| crystal | space group | case | functional | result | experiment |
|---|---|---|---|---|---|
| Bi4Te3SSe2 | Pm | -1% [001] uniaxial strain | PBE+D3(BJ) | volume 30.3 Å^3/atom | - |
| SnSi3C4 | P3m1 | -3% biaxial strain in the (0001) plane | PBEsol | lattice strain perpendicular to the (0001) planes 0.808 % | - |
| PtSe | Fm-3m | - | SCAN | mean density of states in a window of roughly ±0.2 eV centred on EF 0.469 states/eV per atom; mean Fermi velocity ⟨vF⟩ 11.66 10⁵ m/s | - |
| HfCl4 | P2/c | - | HSE06@PBE | calculated smallest valence-to-conduction band gap at the same k-point 5.490 eV | - |
| Sn2GeSi | P3m1 | -0.75% biaxial strain in the (0001) plane | PBE | volume 28.5 Å^3/atom | - |
| BiInO2Te | I4mm | - | SevenNet-0 (machine-learned potential) | E_f -1.04 eV/atom | - |
| PtCu2Al3 | P4/mmm | - | PET-OMat-S (machine-learned potential) | volume 13.9 Å^3/atom | - |
| LaYO3 | P-3m1 | - | PET-OMAD-S (machine-learned potential) | volume 14.7 Å^3/atom | - |
| GeSi3 | P3m1 | - | PBEsol | unit cell dimension a 3.861 Å; lattice parameter c 6.381 Å; density 3.162 g cm⁻³; avg. NN distance rNN 2.366 Å | - |
| LuIn2Al | P4/mmm | - | PBEsol | Hill-averaged shear modulus GH 37.11 GPa; Young's modulus (Voigt–Reuss–Hill average) 94.51 GPa; elastic stiffness constant C11 116.9 GPa; elastic stiffness constant C12 43.85 GPa; elastic stiffness constant C13 47.40 GPa; elastic stiffness constant C33 114.4 GPa | - |
| CuSb2GaS5 | P3m1 | - | PBE+D3(BJ) | mean density of states in a window of roughly ±0.2 eV centred on EF 0.182 states/eV per atom | - |
| orthorhombic SiS2 | - | external pressure of 4 GPa | PBE+D3(BJ) | electron effective mass m* 0.61 m₀ | - |
| GaFeO3 | Pm-3m | - | PBE | magnetic moment per atom 0.54 μB/atom | GaFeO3 (orthorhombic Pc2_1n, Pna21): saturation moment per atom = 0.09 μB (ceramic, 5 K, vibrating sample magnetometry) |
| YSeH | P-6m2 | -1.2% [11-20] uniaxial strain | PET-OMAD-S+D3(BJ) (machine-learned potential) | wavenumber of the lowest-lying optical phonon at the Brillouin zone centre (negative if imaginary) 207.8 cm⁻¹ | - |
| Ti3Mo3Co7 | R3m | (11-20)-plane biaxial strain: -1.5% | r²SCAN+rVV10 | volume 12.1 Å^3/atom | - |
| TaSi4C5 | P3m1 | - | GFN1-xTB (tight binding) | wavenumber of the lowest-lying optical phonon at the Brillouin zone centre (negative if imaginary) 70.27 cm⁻¹ | - |